First-principles data

formula	space group	lab value	theory	remark	calculated band gap [eV]
Al2SbP	P-4m2, No. 115	-	DFT-HSE06	-	1.24
NaAlSe2	I4/mcm	-	DFT-r2SCAN	-	2.99
OsAs4	C2/m	-	DFT-r2SCAN	-	0.14
rock-salt LuTe	Fm-3m, No. 225	-	DFT-r2SCAN	-	0.00
Sn2P2Se6	P2_1/c, No. 14	band gap = 1.73 eV (single crystal)	DFT-HSE06	-	1.71
MgAg2SiS4	Pc, No. 7	-	DD-r2SCANH with spin-orbit coupling	-	3.76
CoBa2O4	P2_1/c, No. 14	-	r2SCAN+U	-	1.81
Ga2SbSe4	P4/nnc, No. 126	-	r2SCAN+rVV10	-	2.04
PbAg3F6	R-3, No. 148	-	DFT-r2SCAN	-	0.00
NiAs-type BeSe	-	BeSe (adamantine, F-43m): band gap = 4.3 eV (300 K)	DD-r2SCANH with spin-orbit coupling	-	1.19
VPrO4	P2_1/c, No. 14	VPrO4 (I41/amd): band gap = 3.06 eV (optical absorption)	DD-r2SCANH	4f levels left out	6.06
Ga4NiDy	Cmcm, No. 63	-	DFT-r2SCAN	4f levels left out	0.00
AgCuZnSnTe4	I-4	-	DFT-HSE06	-	0.41
Ag2CaSiSe4	I222, No. 23	-	DFT-HSE06	-	0.80
Pb6Te5	C2/m	-	r2SCAN+rVV10	-	0.00
Ta2O5	C2, No. 5	Ta2O5 (phase not stated): band gap = 4.2 eV (300 K)	DFT-HSE06	-	3.80
BeZn2MgO4	I-42m, No. 121	-	DD-r2SCANH with spin-orbit coupling	-	5.38
CuMg2Ba	Cmcm, No. 63	-	DFT-r2SCAN	-	0.00
CuCaSF	P4/nmm, No. 129	-	DFT-HSE06	-	2.81
MnZn3Se4	P-43m, No. 215	-	DFT-HSE06	-	2.46
InSr2LiB4O10	P2_1/c, No. 14	-	r2SCANh	-	5.68
Mg2Si3O8	C2/m, No. 12	-	r2SCAN+rVV10	-	6.23
CdBeSe2	I-42d	-	DFT-HSE06	-	2.77
ZrCuKS3	Cmcm, No. 63	band gap = 1.4 eV (powder, diffuse reflectance)	DD-RSH-CAM with spin-orbit coupling	-	1.90
SbAsTe3	P2_1/m, No. 11	-	DFT-HSE06	-	0.42
As2Te3	P2_1/c, No. 14	band gap = 1.0 eV	DFT-HSE06	-	1.10
NbBiBa2O6	C2/m, No. 12	NbBiBa2O6 (double perovskite, R-3): band gap = 2.8 eV (film, 300 K, UV-vis-NIR absorption)	DFT-HSE06	-	3.05
Zn4TeSe3	I-42m	-	TASK	-	2.65
BiSb3S6	Pmn2_1, No. 31	-	DD-r2SCANH with spin-orbit coupling	-	1.54
Al3Sc2Tm3O12	Ia-3d, No. 230	-	DD-RSH-CAM	4f levels left out	7.96
Sc2Ba2O5	Pbam, No. 55	-	an optimally tuned hybrid with spin-orbit coupling	-	4.87
stannite InZn2CuS4	-	-	DFT-HSE06	-	2.09